Computed values

According to GGA-PBEsol, a neutral Bi antisite on the Te site (next to 3 Bi) in a sheet of Bi4Sb2Te9 (30 atoms/cell) has a computed widest gap in the density of states around EF of 0.657 eV and a computed energy gap between occupied and unoccupied states of 0.000 eV.
According to HSE06@PBE, the neutral Kr interstitial in ZrO2 (Ccce) (biaxially strained by +2% in the (110) plane, cell of 24 atoms) has a computed widest gap in the density of states around EF of 5.257 eV and a computed energy gap between occupied and unoccupied states of 5.257 eV. In the lab, undoped ZrO2 (P21/c) shows a band gap of 5.5 eV.